Simulation summary

cementite (iron carbide) [Pnma]; PET-OMat-S (machine-learned potential); mean atomic volume: 9 Å3/atom [expt.: volume 9.70 Å³/atom (340 K, diffraction)]
NiCo2O4 [Fd-3m]; r²SCAN; electronic density of states near the Fermi level (within about 0.4 eV): 0.409 states/eV per atom; spin polarization near the Fermi level: -99.22 %; max. atomic spin moment m_s: 1.504 μ_B